{"compound": "BaNCSCl", "space_group": "P21/m, no. 11", "method": "LAK", "computed band gap [eV]": 4.6}
{"compound": "ordered Hf0.5Zr0.5O2", "space_group": "P21/m, no. 11", "method": "DFT-PBE", "computed band gap [eV]": 4.3}
{"compound": "ordered Al0.5In0.5P", "space_group": "P-4m2, no. 115", "method": "hybrid DFT (HSE06)", "computed band gap [eV]": 2.3, "measured": "Al0.5In0.5P (alloy, F-43m): smallest direct gap 2.69 eV (film, 5 K)"}
{"compound": "Pd3P2S8", "space_group": "P-3m1, no. 164", "method": "DFT (r2SCAN)", "computed band gap [eV]": 1.6, "measured": "band gap 2.12 eV"}
{"compound": "MoS2", "system": "2D slab", "method": "DFT-PBE", "computed band gap [eV]": 1.8}
{"compound": "GeSiN2O", "space_group": "P21", "system": "(001) surface, 19.2 Å film", "method": "HSE06@PBE", "computed band gap [eV]": 4.3}
{"compound": "Sb2Se2Te", "space_group": "R-3m, no. 166", "system": "2D slab, 1L", "method": "PBE+D3(BJ)", "computed band gap [eV]": 0.9}
{"compound": "CuPt-ordered Ga2PAs", "space_group": "R3m", "system": "(11-20) surface, 6.0 Å film", "method": "GLLB-SC", "computed band gap [eV]": 1.1, "measured": "bulk Ga2PAs (alloy, F-43m): band gap 2.0 eV (300 K)"}
{"compound": "In2SeS", "space_group": "R3m", "system": "sheet, 3 layers", "method": "rVV10", "computed band gap [eV]": 0.6}
{"compound": "ordered Ta0.5Nb0.5P(010) surface", "space_group": "Imm2, no. 44", "system": "film 6.7 angstroms in thickness", "method": "hybrid DFT (HSE06)", "computed band gap [eV]": 0.0}
{"compound": "SnTiSr2O6", "space_group": "Fm-3m, no. 225", "method": "GW (G0W0@PBE)", "computed band gap [eV]": 4.8}
{"compound": "PbGeP2", "space_group": "P3m1, no. 156", "method": "DFT (LDA)", "computed band gap [eV]": 0.2}
{"compound": "MgCd2SeTe2", "space_group": "Cm", "system": "(010) surface, 4.5 Å film", "method": "HSE06@PBE", "computed band gap [eV]": 3.0}
{"compound": "AuHf2(110) surface", "space_group": "I4/mmm, no. 139", "system": "film 6.8 angstroms in thickness", "method": "DFT-PBE", "computed band gap [eV]": 0.0}
{"compound": "PtHfS4", "space_group": "P2/m, no. 10", "method": "HSE06@PBE", "computed band gap [eV]": 1.3}
{"compound": "AlB2N3", "space_group": "Cc, no. 9", "method": "DFT (LDA)", "computed band gap [eV]": 3.2}
{"compound": "Nb2LiNaO6", "space_group": "R3, no. 146", "method": "DFT-PBEsol", "computed band gap [eV]": 3.1}
{"compound": "Sc3In2N5", "space_group": "C2/m", "system": "(100) surface, 13.8 Å film", "method": "DFT-PBE", "computed band gap [eV]": 0.0}
{"compound": "Mo2VGeSi5", "space_group": "Cm, no. 8", "method": "DFT (r2SCAN)", "computed band gap [eV]": 0.0}
{"compound": "MgAs2O6(100) surface", "space_group": "P42/mnm, no. 136", "system": "film 6.7 angstroms in thickness", "method": "HSE06@PBE", "computed band gap [eV]": 3.9}
{"compound": "TiO2-II", "space_group": "Pbcn", "system": "(010) surface, 11.2 Å film", "method": "DFT (r2SCAN)", "computed band gap [eV]": 3.0, "measured": "TiO2 (Pbcn): band gap 3.18 eV (powder, nanostructure, valence-loss EELS and UV-VIS diffuse reflectance)"}
{"compound": "B6O", "space_group": "R-3m", "method": "hybrid DFT (HSE06)", "computed band gap [eV]": 2.8}
{"compound": "Si2N2O", "space_group": "Cmc21", "system": "(010) surface, 11.1 Å film", "method": "HSE06@PBE", "computed band gap [eV]": 4.6}
{"compound": "Ga3PAsSb", "space_group": "P3m1", "system": "(11-20) surface, 8.1 Å film", "method": "hybrid DFT (HSE06)", "computed band gap [eV]": 1.5}